{"compound": "CdCl2-type NiI2", "method": "rev-vdW-DF2", "remark": "not the ground state", "maximum spin magnetic moment on a single atom [Bohr magnetons]": 1.201, "experiment": "ordered moment = 1.6 μB (for Ni, at 4.2 K)"}